DFT (LDA) gives B2 NiAl (Pm-3m) a volume of 11.4 Å³ per atom. Experimentally, it has a volume of 11.96 Å³/atom (diffraction).

MACE-MPA-0 (machine-learned potential) gives Hf5ZrN6 (P-6m2) (-3.6% biaxial strain in the (11-20) plane) a volume of 11.2 Å³ per atom.

MACE-MPA-0 (machine-learned potential) predicts that CeTi2Ga2Sb (P4mm) has a volume of 21.4 Å³ per atom.

DFT-PBEsol predicts that R8 Si (R-3) (-1% biaxial strain in the (0001) plane) has a volume of 17.5 Å³ per atom. In experiments on unstrained Si (Fd-3m), the volume is 20.02 Å³/atom (300 K, diffraction).

PET-OMAD-S (machine-learned potential) predicts that GeTi3O8 (R3m) has a volume of 23.3 Å³ per atom.

PBE+U predicts that La8Ni3MnO17 (C2) has a volume of 13.6 Å³ per atom.

SevenNet-l3i5 (machine-learned potential) gives BaAl2ZrO6 (R32) (8 GPa) a volume of 10.6 Å³ per atom.

DFT-PBEsol gives ordered Ge0.25Si0.75O2 (C2) ((001)-plane biaxial strain: +2%) a volume of 15.4 Å³ per atom.

DFT-PBEsol gives MgAs2O6 (Cmmm) a volume of 9.8 Å³ per atom.

DFT-PBE predicts that CuGaW2O8 (P2) (+0.5% biaxial strain in the (010) plane) has a volume of 11.2 Å³ per atom.

DFT (LDA) predicts that GaAl2B3N6 (P3m1) has a volume of 8.1 Å³ per atom.

SevenNet-0+D3(BJ) (machine-learned potential) gives SnZr2SiO8 (Cmm2) a volume of 11.5 Å³ per atom.